DFT results

DFT-r2SCAN predicts that Sr3LaMg8 (space group R3m) has a mean atomic volume of 31 Å³/atom.

DFT-r2SCAN gives Al₄Ag₆Ca (space group P6̄m2) a mean atomic volume of 19 Å³/atom.

r2SCAN+U+rVV10 gives MnRa₂Br₆ (space group P2₁/c) a mean atomic volume of 34 Å³/atom.

DFT-r2SCAN gives Ir₄Zr₇Y₃ (space group C2/m) a mean atomic volume of 22 Å³/atom.

DFT-r2SCAN predicts that LaCo2In (space group Pmma) has a mean atomic volume of 20 Å³/atom.

r2SCAN+rVV10 predicts that Au₃LaTe₃ (space group R3̄) has a mean atomic volume of 29 Å³/atom.

DFT-r2SCAN gives Ba2Sr6Ag (space group Fm-3m) a mean atomic volume of 55 Å³/atom.

DFT-r2SCAN gives Pt3GeBi2 (space group Cmcm) a mean atomic volume of 21 Å³/atom.

r2SCAN+rVV10 predicts that PaSe₂I₂ (space group C2/m) has a mean atomic volume of 36 Å³/atom.

r2SCAN+rVV10 predicts that BiCaSrI (space group R3̄m) has a mean atomic volume of 40 Å³/atom.

DFT-r2SCAN predicts that AlCu₂Se₃ (space group Cc) has a mean atomic volume of 21 Å³/atom.

r2SCAN+U predicts that manganese gallate (MnGa₂O₄) (space group I4̄) has a mean atomic volume of 14 Å³/atom.

r2SCAN+rVV10 predicts that Sc₂Ba₂Sb₂P (space group I4/mmm) has a mean atomic volume of 31 Å³/atom.

DFT-r2SCAN gives Ga₂Ag₃Sc₄ (space group C2/m) a mean atomic volume of 19 Å³/atom.

r2SCAN+rVV10 gives ordered AgBr₀.₇₅Cl₀.₂₅ (space group Pmmn) a mean atomic volume of 27 Å³/atom.

DFT-r2SCAN predicts that NpAgCa₂O₆ (space group C2/m) has a mean atomic volume of 15 Å³/atom.

DFT-r2SCAN predicts that Zn₆Ir₁₁B₅ (space group Pmm2) has a mean atomic volume of 12 Å³/atom.

r2SCAN+U predicts that copper(II) molybdate (CuMoO₄) (space group P1̄) has a mean atomic volume of 12 Å³/atom. In the lab, it shows a volume of 11.13 Å³/atom (diffraction).

r2SCAN+rVV10 gives Pd2Se3 (space group Cmcm) a mean atomic volume of 23 Å³/atom.

DFT-r2SCAN predicts that α-NaTiO₅P has a mean atomic volume of 11 Å³/atom.

DFT-r2SCAN predicts that Ga₃AuLa (space group I4mm) has a mean atomic volume of 21 Å³/atom.

r2SCAN+rVV10 gives C₂₂H₁₂S₂ (space group P1) a mean atomic volume of 10 Å³/atom. Experiment gives it a volume of 10.47 Å³/atom (93 K, diffraction).

DFT-r2SCAN predicts that CsSb₂F₇ (space group C2/c) has a mean atomic volume of 18 Å³/atom. In experiments on it, the volume is 18.57 Å³/atom (diffraction).

DFT-r2SCAN predicts that AgPd₁₄Se (space group Amm2) has a mean atomic volume of 15 Å³/atom.